Formula; Space group; Theory; Remark; Result; lab value
MnRh3Sb4; Pm; r2SCAN+rVV10; -; "largest atomic magnetic moment 4.07 Bohr magnetons; saturation magnetisation μ_0M_s 0.00 T; absolute DOS spin polarization at EF 0.00 %; energy advantage of parallel spin alignment over the best alternative arrangement -53.8 meV per magnetic atom"; -
Mo3Mn8In; P-4m2; r²SCAN; -; "largest atomic magnetic moment 3.15 Bohr magnetons; saturation magnetisation μ_0M_s 0.00 T; absolute DOS spin polarization at EF 0.00 %"; -
trinickel tellurate (Ni3TeO6); R3; r2SCAN+U; -; "largest atomic magnetic moment 1.70 Bohr magnetons; saturation magnetisation μ_0M_s 0.00 T; energy advantage of parallel spin alignment over the best alternative arrangement -11 meV per magnetic atom"; ordered moment = 2.03 μB (for Ni, neutron powder diffraction)
Rh4O3; P-4m2; r²SCAN; the magnetic order is undecided; "largest atomic magnetic moment 0.43 Bohr magnetons; saturation magnetisation μ_0M_s 0.20 T; absolute DOS spin polarization at EF 34 %; energy advantage of parallel spin alignment over the best alternative arrangement 3 meV per magnetic atom"; -
V3Cu2; I4/mmm; r²SCAN; -; "largest atomic magnetic moment 1.24 Bohr magnetons; saturation magnetisation μ_0M_s 0.00 T; absolute DOS spin polarization at EF 0.00 %; energy advantage of parallel spin alignment over the best alternative arrangement -35.5 meV per magnetic atom"; -
Mn7C; I4/mmm; r²SCAN; the magnetic order is undecided; "largest atomic magnetic moment 3.84 Bohr magnetons; saturation magnetisation μ_0M_s 0.38 T; absolute DOS spin polarization at EF 27 %"; -
Fe2CuAuP2; Cm; r2SCAN+rVV10; the magnetic order is undecided; "largest atomic magnetic moment 2.68 Bohr magnetons; saturation magnetisation μ_0M_s 0.05 T; absolute DOS spin polarization at EF 0.00 %"; -
Ni9Al17O34; C2/m; r2SCAN+U; the magnetic order is undecided; "largest atomic magnetic moment 1.66 Bohr magnetons; saturation magnetisation μ_0M_s 0.02 T; energy advantage of parallel spin alignment over the best alternative arrangement -51 meV per magnetic atom"; -
YV2O5; P21/c; r2SCAN+U; -; "largest atomic magnetic moment 1.37 Bohr magnetons; saturation magnetisation μ_0M_s 0.00 T; energy advantage of parallel spin alignment over the best alternative arrangement -26 meV per magnetic atom"; -
Sr3VSb3; P21/c; r²SCAN; -; "largest atomic magnetic moment 2.12 Bohr magnetons; saturation magnetisation μ_0M_s 0.10 T; energy advantage of parallel spin alignment over the best alternative arrangement 2 meV per magnetic atom"; -
TiNbFe2Ru2Sn2; P-4m2; r²SCAN; -; "largest atomic magnetic moment 2.16 Bohr magnetons; saturation magnetisation μ_0M_s 0.00 T; absolute DOS spin polarization at EF 0.00 %; energy advantage of parallel spin alignment over the best alternative arrangement -160 meV per magnetic atom"; -
naquite (iron monosilicide); -; r²SCAN; the magnetic order is undecided; "largest atomic magnetic moment 1.50 Bohr magnetons; saturation magnetisation μ_0M_s 0.00 T; absolute DOS spin polarization at EF 0.00 %; energy advantage of parallel spin alignment over the best alternative arrangement -2 meV per magnetic atom"; FeSi (phase not stated): saturation moment per atom = 0.1 μB (5 K, disordered alloy, per Fe atom, magnetisation measurements)